crystal; space group; system; method; cell volume per atom [Å^3/atom]; lab value
AgAu; P4/mmm, No. 123; -; LDA; 16.4; -
CaCu5-type Cu5Y; -; -; PBEsol; 14.3; volume 14.76 Å³/atom (diffraction)
2H-SiC; -; ε_biax = -0.8% in the (11-20) plane; PBE+D4; 10.2; unstrained SiC (P63mc): volume 10.34 Å³/atom (diffraction)
RbCl; R-3m; -; PET-OMAD-S (machine-learned potential); 29.4; RbCl (Fm-3m): volume 35.60 Å³/atom (diffraction)
AlB2-type ScB2; -; -; WC; 9.9; volume 10.08 Å³/atom (diffraction)
ScLiS2; R-3m, No. 166; at p = 8 GPa; optB88-vdW; 16.1; -
3R-GaCuO2; -; ε_biax = -1% in the (0001) plane; PBEsol; 10.8; unstrained GaCuO2 (R-3m): volume 11.32 Å³/atom (diffraction)
Au2Na; P6/mmm, No. 191; -; PET-MAD-S 1.6 (machine-learned potential); 19.2; Au2Na (Fd-3m): volume 20.16 Å³/atom (diffraction)
zinc-blende ZnS; -; ε_biax = +3% in the (001) plane; PBE; 20.7; unstrained ZnS (F-43m): volume 20.51 Å³/atom (diffraction)
zinc-blende ZnSe; F-43m, No. 216; ε_biax = -1.5% in the (001) plane; PET-MAD-S 1.6 (machine-learned potential); 22.4; unstrained ZnSe (F-43m): volume 22.76 Å³/atom (diffraction)
VZr3; Fm-3m, No. 225; -; SevenNet-0 (machine-learned potential); 20.7; -
LiAg3; Pm-3m; -; PBEsol; 15.9; -
ordered ScZn0.5Cd0.5; Fm-3m, No. 225; -; PBEsol; 19.7; -
GaAlP2; P3m1; +2% uniaxial strain along [0001]; PET-OMat-S (machine-learned potential); 21.2; -
rock-salt RbBr; Fm-3m, No. 225; at p = 3 GPa; PBEsol; 34.6; RbBr (Fm-3m) at ambient pressure: volume 40.65 Å³/atom (diffraction)
AlSb; F-43m; at 2 GPa; PBEsol; 28.2; AlSb (F-43m) at ambient pressure: volume 28.86 Å³/atom (diffraction)
CsCl-type AgY; -; -; PET-OMAD-S (machine-learned potential); 23.0; volume 23.70 Å³/atom (diffraction)
MgZnO2; P-4m2; -0.8% biaxial strain in the (100) plane; PBE; 12.2; -
cubic BaSnO3; Pm-3m; at 5 GPa; PET-OMAD-S (machine-learned potential); 13.6; BaSnO3 (Pm-3m) at ambient pressure: volume 13.87 Å³/atom (diffraction)
ordered Hf0.75Ti0.25N; Pm-3m, No. 221; -; PBE; 11.2; -
Nb4Si2CN; P-3m1; -; r²SCAN; 13.8; -
VP2; P6/mmm; -; PET-OMat-S (machine-learned potential); 13.0; -
tetragonal GeO2; -; ε_biax = +1.5% in the (100) plane; optB86b-vdW; 9.7; unstrained GeO2 (P42/mnm): volume 9.22 Å³/atom (diffraction)
gray antimony (Sb); -; -; SevenNet-0 (machine-learned potential); 32.1; volume 29.99 Å³/atom (78 K, diffraction)
CoCuGa2; Fm-3m; -; PET-OMat-S (machine-learned potential); 12.8; -
zinc-blende BeSe; -; at p = 10 GPa; LDA; 15.0; -
Cu2InSb; P-6m2, No. 187; -; PBEsol; 18.3; -
AlWN2; P3m1, No. 156; -; r2SCAN+SOC; 11.1; -
HfTaC2; P4/mmm, No. 123; -; PBEsol; 11.5; -
zinc-blende BAs; -; -; GFN1-xTB (tight binding); 13.1; volume 13.63 Å³/atom (diffraction)
rock-salt RbI; Fm-3m; -; SCAN; 49.8; volume 49.21 Å³/atom (diffraction)
NaNCO; R3m; -1.2% biaxial strain in the (0001) plane; LDA; 12.7; unstrained NaNCO (R3m): volume 13.93 Å³/atom (diffraction)